Simulation summary

Q: What does PBEsol give for SrMnP (space group P4/nmm) (at 1.5 GPa)?
A: The average volume per atom is 21 Å^3/atom.

Task: estimate the PET-OMat-S (machine-learned potential) result for CdNi6Ta (space group P4/mmm).
Answer: average volume per atom 13 Å^3/atom

Task: estimate the MACE-MPA-0 (machine-learned potential) result for Hf2Ni4P4Zr (space group I-42m).
Answer: average volume per atom 15 Å^3/atom

Q: What does PBEsol give for Hf2TaCo9 (space group R-3m)?
A: The average volume per atom is 12 Å^3/atom.

Task: estimate the PBEsol result for BiCoLa4Sb (space group Amm2).
Answer: average volume per atom 29 Å^3/atom

Task: estimate the r2SCAN result for Ag2Co5Ir (space group Amm2) (under uniaxial strain of -0.5% in the [001] direction).
Answer: average volume per atom 13 Å^3/atom

Q: What does PBEsol+U give for BaCrLi2O4 (space group I-42m) (magnetic configuration: parallel)?
A: The average volume per atom is 13 Å^3/atom.

Task: estimate the HSE06 result for Fe2Hf3Se4Ti3Zr6 (space group P31m) (P = 3 GPa).
Answer: average volume per atom 18 Å^3/atom

Task: estimate the r2SCAN result for AgMoPd4 (space group Pmmm).
Answer: average volume per atom 15 Å^3/atom

Q: What does HSE06+D3 give for Ga2SeTe (space group P-3m1) (P = 8 GPa)?
A: The average volume per atom is 23 Å^3/atom.

Q: What does PBEsol give for SZn (space group P3m1) ((10-10) biaxial strain, ε = -1%)?
A: The average volume per atom is 19 Å^3/atom.
Measurements on unstrained SZn (4-layer polytype, P63mc) find a volume of 19.81 Å³/atom (diffraction).

Q: What does PET-OMAD-S (machine-learned potential) give for CdZn3Se3Te (space group R3m)?
A: The average volume per atom is 25 Å^3/atom.

Q: What does PBEsol give for Ag2HgPbS2Te2 (space group C2) (under uniaxial strain of +2% in the [010] direction)?
A: The average volume per atom is 29 Å^3/atom.

Task: estimate the GFN1-xTB (tight binding) result for In8As7Sb (space group P-4m2) (+1.2% biaxial strain in the (001) plane).
Answer: average volume per atom 29 Å^3/atom

Q: What does r2SCANh give for C3Si (space group Pmma) ((001) biaxial strain, ε = +3%)?
A: The average volume per atom is 8 Å^3/atom.

Q: What does PBEsol give for SnPb2Si13 (space group P-42m) (-2.4% biaxial strain in the (001) plane)?
A: The average volume per atom is 22 Å^3/atom.

Task: estimate the mBEEF result for Bi4CuPd3Sr2 (space group P-4m2).
Answer: average volume per atom 25 Å^3/atom

Task: estimate the PBEsol result for TaW2Ag (space group Fm-3m).
Answer: average volume per atom 16 Å^3/atom

Task: estimate the r2SCAN result for Al3CuTi2W10 (space group Fmm2).
Answer: average volume per atom 15 Å^3/atom

Q: What does SevenNet-l3i5 (machine-learned potential) give for AgOScSe (space group P4/nmm)?
A: The average volume per atom is 17 Å^3/atom.

Task: estimate the r2SCAN result for NiSbSn (space group R-3m) ((0001) biaxial strain, ε = -1%).
Answer: average volume per atom 21 Å^3/atom

Q: What does r2SCAN give for NO2YZr (space group I2_12_12_1)?
A: The average volume per atom is 13 Å^3/atom.

Q: What does rVV10 give for Ge2H6O2S (space group Cmcm)?
A: The average volume per atom is 14 Å^3/atom.

Q: What does rev-vdW-DF2 give for Hf2MoSe4Te2 (space group P-6m2)?
A: The average volume per atom is 25 Å^3/atom.

Task: estimate the rev-vdW-DF2 result for Se3TeTiZr (space group Cm).
Answer: average volume per atom 25 Å^3/atom

Q: What does r2SCAN give for CdPb4Se2Te3 (space group I4mm)?
A: The average volume per atom is 32 Å^3/atom.

Task: estimate the r2SCAN result for BiHfLaO6 (space group P312).
Answer: average volume per atom 15 Å^3/atom

Task: estimate the r2SCAN+D3(BJ) result for C10H12P2O8S2 (space group P-1).
Answer: average volume per atom 11 Å^3/atom

Task: estimate the GFN1-xTB (tight binding) result for Ga3In2N5 (space group R3m) (under uniaxial strain of -0.5% in the [11-20] direction).
Answer: average volume per atom 14 Å^3/atom

Q: What does r2SCAN+rVV10 give for CoF6Rb2 (space group Fm-3m)?
A: The average volume per atom is 16 Å^3/atom.
In experiments on it, the volume is 16.82 Å³/atom (diffraction).

Task: estimate the HSE06 result for As3Be4K (space group P4/mmm).
Answer: average volume per atom 17 Å^3/atom

Q: What does BEEF-vdW give for C3In5N (space group P6_3mc)?
A: The average volume per atom is 17 Å^3/atom.